Computed values

compound	method	volume [Å³/atom]	experimental value
tetragonal PdBi2	r2SCAN	25.2	volume 24.46 Å³/atom (diffraction)